Calculations on AuInNa6S4 [R-3, No. 148] with PBE yield a CBM effective mass of 0.87 m_e.

Calculations on In2TlP3 [P3m1, No. 156] (+1.5% uniaxial strain along [1-100]) with SevenNet-l3i5 (machine-learned potential) yield a V/N of 27.1 Å³/atom.

Calculations on Ge2SnTiO6 [P4/mmm, No. 123] with PBEsol yield an enthalpy of formation of -1.54 eV per atom.

With PBE, we obtain for ordered In0.5Al0.5Te [R-3m, No. 166] (-1.2% uniaxial strain along [11-20]) a V/N of 29.1 Å³/atom.

Calculations on NiZrSi2 [Pmn21, No. 31] (-1% biaxial strain in the (001) plane) with MACE-MPA-0 (machine-learned potential) yield an E(ε) − E(0) of 2.359 meV/atom and an average in-plane normal stress (+ tensile, − compressive) of -2.648 GPa.

With LDA, we obtain for Hf3Si3As8 [Imm2] an enthalpy of formation of -0.19 eV per atom.

Calculations on Ni2PdHfGe2 [P4mm, No. 99] with PBE yield a DOS near E_F (about ±0.2 eV) of 0.997 states/eV per atom.

With HSE06@PBE, we obtain for a sheet of HgSbSeS2 (+1.6% biaxial strain in its plane) an EA of 4.53 eV.

Calculations on Ga3PAs2 [Imm2] with PET-OMAD-S (machine-learned potential) (remark: without LO-TO splitting) yield a maximum zone-center phonon frequency (no LO-TO splitting) of 351 cm^-1.

With PET-OMAD-S (machine-learned potential), we obtain for Nb8CN7 [C2/m, No. 12] (-1% uniaxial strain along [100]) an E(ε) − E(0) of 1.360 meV/atom and a σ (uniaxial, tension positive) of -4.166 GPa.

Calculations on ZnSiBi2 [R3m, No. 160] with PBE yield a V/N of 31.9 Å³/atom.

Calculations on Ge7Si5 [P3m1, No. 156] (-3% biaxial strain in the (10-10) plane) with GFN1-xTB (tight binding) yield an E(ε) − E(0) of 19.24 meV/atom and an average in-plane normal stress (+ tensile, − compressive) of -4.302 GPa.

With PBEsol, we obtain for Fe [Fm-3m] (remark: doubtful) a bulk modulus K of 316 GPa. When Fe (Im-3m) is measured, the bulk modulus is 173 GPa (single crystal, from single-crystal elastic constants).

With PBEsol, we obtain for B20 CoSi [P213, No. 198] (+1.2% biaxial strain in the (001) plane) a V/N of 10.7 Å³/atom.

With PET-MAD-S 1.6+D3(BJ) (machine-learned potential), we obtain for Ti2SrPbO6 [Fm-3m, No. 225] (-2% uniaxial strain along [001]) a V/N of 11.8 Å³/atom.

Calculations on Sn3SiGe4 [P3m1] (+0.5% biaxial strain in the (0001) plane) with PBE yield an out-of-plane strain normal to (0001) of -0.190 %.

Calculations on SrSi2 [P4132, No. 213] (+1.5% biaxial strain in the (001) plane) with PBEsol yield a V/N of 23.2 Å³/atom. In the lab, unstrained SrSi2 (P4132) shows a volume of 23.26 Å³/atom (diffraction).

Calculations on GaCoCr2 [Fm-3m, No. 225] with optB86b-vdW yield a V/N of 12.4 Å³/atom.

Calculations on SnSrSe3 [Pnma, No. 62] with LDA (remark: doubtful: it includes the strain energy of another functional's geometry) yield an enthalpy of formation of -1.01 eV per atom.

Calculations on CsTlAs2F12 [P-1] (-2.4% biaxial strain in the (001) plane) with PBEsol yield a V/N of 15.8 Å³/atom.

With PBEsol, we obtain for BeInN [P21/c, No. 14] (on the lattice of LiBeN) a DOS near E_F (about ±0.4 eV) of 0.137 states/eV per atom.

Calculations on Cu3Au-type MnPd3 with PBEsol yield a magnetic moment per atom of 1.15 μB per atom.

With PBEsol, we obtain for SbY3O6 [R3] a V/N of 14.5 Å³/atom.

With PBEsol, we obtain for Mg3SeTe2 [Imm2, No. 44] a Debye temperature from elastic constants of 199.1 K.

With PBE, we obtain for Pt7Co6Fe [P4/mmm, No. 123] (-1.5% biaxial strain in the (001) plane, other dimensions held) a DOS near E_F (about ±0.4 eV) of 1.091 states/eV per atom, a spin polarisation in the vicinity of the Fermi level of -55.90 %, a largest atomic spin magnetic moment of 2.924 μB, an E(ε) − E(0) of 10.18 meV/atom and an average in-plane normal stress (+ tensile, − compressive) of -8.284 GPa.

With PBE, we obtain for CdSnN2 [P3m1] (at 3 GPa) a DOS near E_F (about ±0.2 eV) of 0.177 states/eV per atom and an average v_F of 1.812 10⁵ m/s.

With SevenNet-0 (machine-learned potential), we obtain for ScB2N3 [Cm, No. 8] (+0.5% biaxial strain in the (001) plane) an E(ε) − E(0) of 0.440 meV/atom and an average in-plane normal stress (+ tensile, − compressive) of 1.638 GPa.

With PBE, we obtain for ordered Ge0.75Si0.25O2 [C2/m, No. 12] (remark: doubtful) a theoretical smallest direct gap of 1.813 eV.

Calculations on AlGaAsSb [P3m1, No. 156] (+0.5% uniaxial strain along [1-100]) with PBE yield an average lateral strain of -0.152 %.

With GFN1-xTB (tight binding), we obtain for InGaN2 [Cm] (-4.5% uniaxial strain along [001], other dimensions held) an E(ε) − E(0) of 13.59 meV/atom and a σ (uniaxial, tension positive) of -6.539 GPa.

Calculations on WVSe4 [P-6m2, No. 187] with PBE+D3(BJ) yield a V/N of 19.5 Å³/atom.

With PBE, we obtain for Ga4PAs2Sb [Pmm2, No. 25] (on the lattice of Al4PAs2Sb) a mean nearest-neighbour distance of 2.461 angstrom and a mean distance between the gallium site and the 4 closest atoms of 2.511 angstrom.